Calculated properties

Within hybrid DFT (HSE06), orthorhombic Rb$_2$Cu$_2$STe [Amm2, #38] (+1.5% uniaxial strain along [010]) is found to have an a of 5.192 angstrom, a length of lattice vector b of 5.393 angstrom, a unit cell dimension c of 15.40 angstrom, a ρ of 3.526 g/cm³, an average nearest-neighbor distance ⟨d$_{NN}$⟩ of 2.650 angstrom and a distance from tellurium to the closest atom in its first coordination shell of 2.454 angstrom.
monoclinic LiSeAsS [Cm, #8] (+0.5% biaxial strain in the (100) plane) was studied in hybrid DFT (HSE06), where its a equals 5.410 angstrom, its length of lattice vector b equals 5.333 angstrom, its unit cell dimension c equals 5.706 angstrom, its ρ equals 3.900 g/cm³, its average nearest-neighbor distance ⟨d$_{NN}$⟩ equals 2.365 angstrom and its distance from sulfur to the closest atom in its first coordination shell equals 2.177 angstrom.
NbW6 [C2/m] was studied in DFT (r2SCAN), where its a equals 18.33 angstrom, its length of lattice vector b equals 4.510 angstrom, its unit cell dimension c equals 2.756 angstrom, its ρ equals 17.52 g/cm³, its average nearest-neighbor distance ⟨d$_{NN}$⟩ equals 2.735 angstrom and its lattice angle β of the conventional cell equals 95.68 °.
When CsLaCdTe3 (Cmcm) is measured, a = 4.639, b = 16.702, c = 12.168 Å (293 K, diffraction, on the paper's own axes). When unstrained CsLaCdTe3 (orthorhombic, Cmcm) is measured, the density is 5.404 g/cm³ (calculated from X-ray cell). Within hybrid DFT (HSE06), orthorhombic CsLaCdTe$_3$ [Cmcm, #63] (+1.5% uniaxial strain along [100]) is found to have an a of 4.758 angstrom, a length of lattice vector b of 17.11 angstrom, a unit cell dimension c of 12.24 angstrom, a ρ of 5.112 g/cm³, an average nearest-neighbor distance ⟨d$_{NN}$⟩ of 3.091 angstrom and a distance from cadmium to the closest atom in its first coordination shell of 2.811 angstrom.
tetragonal TiNiCo$_2$ [P4/mmm, #123] (at 7.5 GPa) was studied in DFT (PBEsol), where its a equals 3.513 angstrom, its unit cell dimension c equals 3.494 angstrom, its ρ equals 8.642 g/cm³, its average nearest-neighbor distance ⟨d$_{NN}$⟩ equals 2.477 angstrom, its distance from cobalt to the closest atom in its first coordination shell equals 2.477 angstrom and its distance from Co to its farthest first-shell neighbor equals 2.484 angstrom.
CIF3 [Cmc21] (-1.5% biaxial strain in the (010) plane) was studied in HSE06+D3, where its a equals 7.968 angstrom, its length of lattice vector b equals 10.84 angstrom, its unit cell dimension c equals 4.847 angstrom, its ρ equals 3.109 g/cm³, its average nearest-neighbor distance ⟨d$_{NN}$⟩ equals 1.495 angstrom and its distance from carbon to the closest atom in its first coordination shell equals 1.334 angstrom.
As measured, C10H8Cl2F2N2Pt (P-1) has a = 6.956, b = 7.019, c = 7.63 Å (150 K, diffraction structure determination, on the paper's own axes). triclinic C$_{10}$H$_8$Cl$_2$F$_2$N$_2$Pt [P-1, #2] (at 1.5 GPa) was studied in r2SCAN+D3(BJ), where its a equals 6.456 angstrom, its length of lattice vector b equals 6.900 angstrom, its unit cell dimension c equals 7.304 angstrom, its ρ equals 2.893 g/cm³, its average nearest-neighbor distance ⟨d$_{NN}$⟩ equals 1.276 angstrom and its distance from platinum to the closest atom in its first coordination shell equals 2.003 angstrom.
hexagonal TaW$_4$MoN$_6$ [P-6m2, #187] was studied in DFT (r2SCAN), where its a equals 2.878 angstrom, its unit cell dimension c equals 17.30 angstrom, its ρ equals 14.68 g/cm³, its average nearest-neighbor distance ⟨d$_{NN}$⟩ equals 2.182 angstrom, its distance from tantalum to the closest atom in its first coordination shell equals 2.215 angstrom and its distance from Ta to its farthest first-shell neighbor equals 2.215 angstrom.
tetragonal TiCoCu [I4mm, #107] (at 7.5 GPa) was studied in DFT (r2SCAN), where its a equals 3.026 angstrom, its unit cell dimension c equals 8.004 angstrom, its ρ equals 7.718 g/cm³, its average nearest-neighbor distance ⟨d$_{NN}$⟩ equals 2.494 angstrom, its distance from copper to the closest atom in its first coordination shell equals 2.519 angstrom and its distance from Cu to its farthest first-shell neighbor equals 2.673 angstrom.
tetragonal SrLa$_2$S$_2$F$_4$ [I4/mmm, #139] was studied in DFT (PBEsol), where its a equals 4.018 angstrom, its unit cell dimension c equals 19.58 angstrom, its ρ equals 5.311 g/cm³ and its average nearest-neighbor distance ⟨d$_{NN}$⟩ equals 2.584 angstrom.
Within hybrid DFT (HSE06), trigonal Cd$_6$S$_2$SeTe$_3$ [P3m1, #156] is found to have an a of 4.429 angstrom, a unit cell dimension c of 21.78 angstrom, a ρ of 5.386 g/cm³, an average nearest-neighbor distance ⟨d$_{NN}$⟩ of 2.654 angstrom, a distance from selenium to the closest atom in its first coordination shell of 2.658 angstrom and a distance from Se to its farthest first-shell neighbor of 2.689 angstrom.
Na3InCl6 [R3] (at 1 GPa) was studied in hybrid DFT (HSE06), where its a equals 6.833 angstrom, its unit cell dimension c equals 18.19 angstrom, its ρ equals 2.686 g/cm³, its average nearest-neighbor distance ⟨d$_{NN}$⟩ equals 2.585 angstrom, its distance from indium to the closest atom in its first coordination shell equals 2.512 angstrom and its distance from In to its farthest first-shell neighbor equals 2.540 angstrom.
orthorhombic Sc$_3$CuO [Cmcm, #63] was studied in DFT (r2SCAN), where its a equals 3.299 angstrom, its length of lattice vector b equals 11.31 angstrom, its unit cell dimension c equals 8.666 angstrom, its ρ equals 4.405 g/cm³, its average nearest-neighbor distance ⟨d$_{NN}$⟩ equals 2.351 angstrom and its distance from scandium to the closest atom in its first coordination shell equals 2.262 angstrom.
In the lab, LuNiSb (F-43m) shows a = 6.226 Å (295 K, powder X-ray diffraction). Within DFT (r2SCAN), half-Heusler LuNiSb is found to have an a of 6.233 angstrom, a ρ of 9.749 g/cm³ and an average nearest-neighbor distance ⟨d$_{NN}$⟩ of 2.699 angstrom.
tetragonal LiCd$_2$InSe$_4$ [I-42m, #121] (+3% biaxial strain in the (001) plane) was studied in hybrid DFT (HSE06), where its a equals 6.261 angstrom, its unit cell dimension c equals 11.52 angstrom, its ρ equals 4.872 g/cm³, its average nearest-neighbor distance ⟨d$_{NN}$⟩ equals 2.622 angstrom, its distance from lithium to the closest atom in its first coordination shell equals 2.613 angstrom and its distance from Li to its farthest first-shell neighbor equals 2.613 angstrom.
WTi2Mo2C5 [R3m] (-2.4% biaxial strain in the (0001) plane) was studied in DFT (r2SCAN), where its a equals 2.992 angstrom, its unit cell dimension c equals 38.71 angstrom, its ρ equals 8.825 g/cm³, its average nearest-neighbor distance ⟨d$_{NN}$⟩ equals 2.149 angstrom, its distance from tungsten to the closest atom in its first coordination shell equals 2.144 angstrom and its distance from W to its farthest first-shell neighbor equals 2.167 angstrom.